DFT results

1. Cu3Au-type Pt3Sn, under 4 GPa pressure: PET-OMAD-S (machine-learned potential) mean atomic volume 15.7 Å³/atom; vs lab value: Pt3Sn (Pm-3m) at ambient pressure: volume 16.00 Å³/atom (diffraction)
2. half-Heusler YNiSb, under 2 GPa pressure: PBEsol mean atomic volume 20.2 Å³/atom; vs lab value: YNiSb (F-43m) at ambient pressure: volume 20.96 Å³/atom (diffraction)